DFT results

We ran SCAN on tetragonal zirconium copper germanide (ZrCuGe) (space group I4/mmm) and found that its calculated band gap Eg is 0.0 eV.
We ran HSE06 on monoclinic cesium aluminum selenide (CsAlSe₂) (space group C2/c) and found that its calculated minimum direct band gap is 3.812 eV and its harmonic average of the effective mass of holes over crystal directions is 1.435 m_0.
We ran PET-OMat-S (machine-learned potential) on hexagonal close-packed nickel and found that its mean atomic volume is 11 Å^3/atom. In the lab, Ni (Fm-3m) shows a volume of 10.94 Å³/atom (diffraction).
We ran PBEsol on trigonal AsCaO₆Sb (space group P312) and found that its static relative permittivity is 10.
When rhombohedral I₂SeSr₂ (space group R3̄m) is calculated with SevenNet-0+D3(BJ) (machine-learned potential), the K0 is 17 GPa.
When V3Pt4 (space group I4/mmm) is calculated with PBEsol, the formation energy is -0.4 eV per atom.
We ran CHGNet 0.3.0 (machine-learned potential) on orthorhombic intermetallic CaAg₂ (space group Imma) and found that its mean atomic volume is 24 Å^3/atom. In experiments on it, the volume is 23.05 Å³/atom (diffraction).
We ran PBEsol+DMFT on Zr3NiO (space group Cmcm) (+0.75% biaxial strain in the (010) plane) and found that its highest long-lived on-site d-electron moment in the paramagnetic (PM) phase is 0.050 μB, its maximum equal-time d-shell moment is 1.059 μB and its ratio of the quasiparticle effective mass to the band mass is 1.056.
We ran HSE06+D3 on tetragonal Cl₆IN (space group P4̄2₁m) (remark: doubtful) and found that its harmonic average of the effective mass of holes over crystal directions is 4.603 m_0.
We ran r2SCAN on tetragonal oxygen (space group P4₂/mnm) (P = 3 GPa) and found that its net magnetic moment μ is 1.0 μB per atom.
When monoclinic carbon diselenide (space group C2/c) is calculated with LDA, the calculated band gap Eg is 1.4 eV.
When Cd6SnSiNF (space group F-43m) is calculated with r2SCAN, the formation energy is 0.1 eV per atom.
We ran PET-OMAD-S (machine-learned potential) on cubic gold diantimonide (space group Fm3̄m) (same cell size and shape as AuAl₂) (remark: without LO-TO splitting) and found that its maximum zone-center phonon frequency (no LO-TO splitting) is 210 cm^-1.
We ran MS-PBEl on orthorhombic intermetallic MnFePtNi (space group Imm2) (remark: doubtful: it includes the strain energy of another functional's geometry) and found that its formation energy is -0.2 eV per atom.
We ran MACE-MPA-0 (machine-learned potential) on hexagonal intermetallic Pt₅Cu (space group P6̄2m) and found that its lowest Γ-point phonon frequency excluding acoustic modes (imaginary reported as negative) is 41.51 cm^-1.
When rhombohedral intermetallic YNi₄Ga₂Al (space group R3̄m) is calculated with SevenNet-0 (machine-learned potential), the K0 is 114 GPa.
We ran MS2 on trigonal Se₅Sn₆Te (space group P3̄m1) and found that its mean atomic volume is 27 Å^3/atom.
We ran r2SCAN+SOC on TiV2Cr (space group Fm-3m) and found that its calculated band gap Eg is 0.0 eV.
We ran TASK on rhombohedral strontium palladium fluoride (SrPdF₆) (space group R3̄) and found that its calculated minimum direct band gap is 2.825 eV.
When monoclinic calcium cadmium niobium oxide (CaCdNb₄O₁₂) (space group C2/m) is calculated with PBEsol, the electron effective mass is 1.47 m_0.
When monoclinic strontium cadmium yttrium telluride (SrCd₂YTe₄) (space group P2/m) is calculated with PBEsol, the mean atomic volume is 31 Å^3/atom.
We ran PBEsol on orthorhombic zinc metasilicate (space group Ibam) (uniaxial strain ∥ [001]: +1%) and found that its mean atomic volume is 14 Å^3/atom. As measured, unstrained ZnSiO3 (C2/c) has a volume of 11.05 Å³/atom (diffraction).
We ran MACE-MPA-0 (machine-learned potential) on tetragonal intermetallic FeCu (space group P4/mmm) and found that its C44 is 97.54 GPa, its VRH Poisson's ratio is 0.339, its polycrystalline longitudinal sound velocity is 5.162 km s⁻¹, its polycrystalline transverse sound velocity is 2.550 km s⁻¹ and its Debye characteristic temperature from elastic data is 372.6 K.
We ran PET-MAD-S 1.6 (machine-learned potential) on orthorhombic ordered Sn₀.₅Ge₀.₃Si₀.₂ (space group Imm2) and found that its formation energy is 0.1 eV per atom.
We ran HSE06 on monoclinic Ge₃HfO₈ (space group P2) and found that its lattice parameter along the a axis is 4.509 Å, its b is 5.357 Å, its length of lattice vector c is 4.880 Å, its density ρ is 7.394 g cm⁻³ and its mean distance to the closest neighbouring atom is 1.868 Å.
We ran LAK on orthorhombic aluminium monoxide (space group Imm2) (-2% isotropic strain within the (010) plane) and found that its electron effective mass is 0.68 m_0.
When orthorhombic Ce₂Cl₅S₂ (space group Cmmm) is calculated with SevenNet-0 (machine-learned potential), the Hill-averaged shear modulus GH is 9.81 GPa, the Hill Young's modulus EH is 25.83 GPa, the VRH Poisson's ratio is 0.316, the polycrystalline longitudinal sound velocity is 3.618 km s⁻¹, the polycrystalline transverse sound velocity is 1.877 km s⁻¹ and the Debye characteristic temperature from elastic data is 192.0 K.
When orthorhombic HScSeTe (space group Cmc2₁) is calculated with HSE06+D3, the calculated minimum direct band gap is 1.458 eV.
When tetragonal intermetallic Fe₄Ir (space group I4/m) is calculated with MS2, the DOS near EF (about ±0.2 eV) is 0.807 states/eV per atom, the spin polarisation near the Fermi level is 5.30 % and the maximum spin magnetic moment on a single atom is 2.499 μB.
We ran r2SCAN on monoclinic intermetallic Nb₄Ru₅Ag (space group C2/m) and found that its mean atomic volume is 16 Å^3/atom.
We ran HSE06 on Sr3In2O5Te (space group P4/mmm) and found that its calculated band gap Eg is 0.9 eV.
When Ca3YNP2 (space group Immm) (-0.75% uniaxial strain along [001]) is calculated with r2SCAN, the distance from nitrogen to the furthest atom in its first coordination sphere is 2.533 Å and the average strain perpendicular to the loading direction is 0.127 %.